First-principles data

Formula, Space group, System, experiment, Theory, Remark, Result
RaMnWO6, "P312, trigonal", at a pressure of 6 GPa, -, HSE12s, -, calculated energy gap 3.6 eV
Zn2CdSnO4, "Imm2, orthorhombic", -, -, DFT-r2SCAN, -, mh* (harmonic average over directions) 0.430 m_0
Fe14CoCd, "Cmmm, orthorhombic", (001) in-plane biaxial strain of -1.2%, -, DFT-PBEsol, -, cell volume per atom 11 Å^3/atom
InAl3SbAs3, P3m1, -, -, TM, -, calculated energy gap 0.7 eV
CoCu6, "C2/m, monoclinic", -, -, DFT-PBEsol, -, cell parameter a 8.336 Å; b-axis lattice constant 2.483 Å; c 7.600 Å; density ρ 9.349 g/cm³; mean nearest-neighbour (NN) spacing 2.483 Å; interaxial angle β in the conventional cell 96.25 degrees
Sn3Bi2Se6, "P-31m, trigonal", -, -, LAK, doubtful: the cell's symmetry or starting geometry may have kept it from a lower structure, density of states N(E) averaged over approximately EF ± 0.4 eV 0.086 states/eV per atom
YbPt2, Fd-3m, -, a = 7.381 Å (diffraction), DFT-r2SCAN, -, cell parameter a 7.576 Å; density ρ 17.21 g/cm³; mean nearest-neighbour (NN) spacing 2.832 Å
BaLa2PbO6, R-3, -, -, MACE-MPA-0 (machine-learned potential), -, G_VRH 37.30 GPa; Young's modulus E in the Hill approximation 97.04 GPa; elastic tensor component C11 171.5 GPa; elastic tensor component C12 78.92 GPa; elastic tensor component C13 34.13 GPa; elastic tensor component C33 119.6 GPa